When a Fe dopant on a Ni site in beta-H₂NiO₂ (site fraction 1/9) is calculated with LDA+U (remark: doubtful), the calculated widest gap near the Fermi level is 1.260 eV. Measurements on undoped H2NiO2 (P-3m1) find a band gap of 3.5 eV (powder, UV-Vis diffuse reflectance edge).
We ran WC on a Ga dopant on a Zn site (site 3 of 4) in ordered ZnS₀.₇₅Se₀.₂₅ in #6 (25% Ga-doped) and found that its calculated widest gap near the Fermi level is 0.766 eV and its calculated gap between filled and empty levels is 0.000 eV.
We ran revTPSS on a Ga dopant on a Sn site in tin(IV) oxide in #152 (11.1% Ga-doped) and found that its calculated widest gap near the Fermi level is 1.855 eV and its calculated gap between filled and empty levels is 0.100 eV. In experiments on undoped SnO2 (tetragonal, P42/mnm), the band gap is 3.6 eV.
We ran AM05 on the neutral Te vacancy (site 1 of 3) in Cd₅ZnTe₆ in #157 (simulation box of 36 atoms) and found that its calculated widest gap near the Fermi level is 1.247 eV and its calculated gap between filled and empty levels is 1.247 eV.
When SnGeSi₄ in #156 is calculated with r2SCAN+rVV10, the calculated widest gap near the Fermi level is 0.295 eV and the calculated gap between filled and empty levels is 0.295 eV.
We ran HSE06@PBE on an As dopant on an O site (site 2 of 3) in orthorhombic tridymite (silicon(IV) oxide) in #20 (4.17% As-doped) and found that its calculated widest gap near the Fermi level is 2.492 eV, its calculated gap between filled and empty levels is 2.410 eV, its net spin moment of the cell is 1 μB and its largest spin moment on one atom is 0.321 μB. Experiment gives undoped SiO2 (α-quartz, P3121) a band gap of 8.9 eV.
We ran LDA on a Ti dopant on a Bi site in Bi₂LuO₄Cl in #123 (12.5% Ti-doped) and found that its calculated widest gap near the Fermi level is 1.679 eV and its calculated gap between filled and empty levels is 0.000 eV.
We ran HSE06@PBE on S substituting for Te (site 1 of 3) in Cd4SeTe3 in P3m1 (1 in 12) and found that its calculated widest gap near the Fermi level is 0.942 eV and its calculated gap between filled and empty levels is 0.942 eV.
When the neutral N vacancy (site 2 of 2) in ordered Sc₀.₅Al₀.₅N in #33 (simulation box of 32 atoms) is calculated with r2SCAN+rVV10, the calculated widest gap near the Fermi level is 1.324 eV and the calculated gap between filled and empty levels is 0.589 eV.
We ran HSE06@PBE on a neutral B-on-S antisite (site 1 of 4) in BaB2S4 in Cc (28-atom cell) and found that its calculated widest gap near the Fermi level is 1.271 eV, its calculated gap between filled and empty levels is 1.227 eV, its net spin moment of the cell is 1 μB and its largest spin moment on one atom is 0.106 μB.
When a F dopant on an O site (next to 2 Si) in ordered Sn₀.₅Si₀.₅O₂ in #65 (+1% equibiaxial strain parallel to (001), a {001} plane of the underlying tetragonal lattice, F doping level 12.5%) is calculated with PBE, the calculated widest gap near the Fermi level is 1.220 eV and the calculated gap between filled and empty levels is 0.000 eV.
We ran PBE+rVV10L on a Zn dopant on an Al site (site 1 of 3) in ordered In₀.₅Al₀.₅P in #156 (16.7% Zn-doped) and found that its calculated widest gap near the Fermi level is 0.368 eV and its calculated gap between filled and empty levels is 0.000 eV. In the lab, In0.5Al0.5P (alloy, F-43m) shows a smallest direct gap of 2.61 eV (film, 6e+17 carriers per cm³, p-type cladding layer in laser structure, photoreflectance).
When a neutral Zn-on-Mg antisite (site 2 of 2) in ordered Mg₀.₈Zn₀.₂O in #166 (simulation box of 40 atoms) is calculated with mBJ, the calculated widest gap near the Fermi level is 5.251 eV and the calculated gap between filled and empty levels is 5.251 eV.
When Sn5SiGe6 in P31m is calculated with B3LYP (remark: doubtful: the step to a band edge, which was taken from another method's bands, may not hold here), the calculated widest gap near the Fermi level is 0.545 eV and the calculated gap between filled and empty levels is 0.545 eV.
When a W dopant on a Ta site in aluminum orthotantalate in #60 (site fraction 1/8) is calculated with r2SCAN+D3(BJ)-ATM, the calculated widest gap near the Fermi level is 2.693 eV and the calculated gap between filled and empty levels is 0.369 eV.
We ran HSE06@PBE on a C dopant on a N site in β-hafnium chloronitride (+1.6% biaxial strain in the (0001) plane (indexed on the ordered cell), 1 in 8) and found that its calculated widest gap near the Fermi level is 1.716 eV, its calculated gap between filled and empty levels is 1.213 eV, its net spin moment of the cell is 1 μB and its largest spin moment on one atom is 0.170 μB. Experimentally, undoped HfNCl (β, R-3m) has a band gap of 3.5 eV (indirect, approximate).
We ran MS2 on yttrium monoaluminate in #74 and found that its calculated widest gap near the Fermi level is 4.717 eV and its calculated gap between filled and empty levels is 4.717 eV.
We ran HSE06@PBE on a neutral P-on-As antisite (site 4 of 5) in Al6PAs5 in P3m1 (36-atom cell) and found that its calculated widest gap near the Fermi level is 2.036 eV and its calculated gap between filled and empty levels is 2.036 eV.
We ran rSCAN on a sheet of moly disulfide and found that its calculated widest gap near the Fermi level is 1.976 eV and its calculated gap between filled and empty levels is 1.976 eV.
We ran r2SCAN on the neutral O vacancy (site 3 of 6) in ordered Hf₀.₇₅Zr₀.₂₅O₂ in #38 (simulation box of 24 atoms) and found that its calculated widest gap near the Fermi level is 2.982 eV and its calculated gap between filled and empty levels is 1.420 eV.
We ran PBEsol+D3(BJ) on the neutral P vacancy in c-boron monophosphide (simulation box of 54 atoms) and found that its calculated widest gap near the Fermi level is 0.660 eV and its calculated gap between filled and empty levels is 0.000 eV. As measured, undoped BP (F-43m) has a band gap of 2.1 eV.
We ran r2SCAN on ordered InSb₀.₂₅P₀.₇₅ in #215 and found that its calculated widest gap near the Fermi level is 0.339 eV and its calculated gap between filled and empty levels is 0.339 eV.
We ran LDA on a Sb dopant on a Ge site (site 2 of 3) in ordered Ge₁.₅Si₁.₅N₄ in #9 (site fraction 1/6) (remark: doubtful: the moment doesn't fit the electron count, so bands are partly filled on this k-mesh) and found that its calculated widest gap near the Fermi level is 1.484 eV and its calculated gap between filled and empty levels is 0.000 eV.
We ran PBEsol on a Hg dopant on an In site in ordered In₀.₅Ga₀.₅AlO₃ in #8 (site fraction 1/4) and found that its calculated widest gap near the Fermi level is 1.875 eV and its calculated gap between filled and empty levels is 0.043 eV.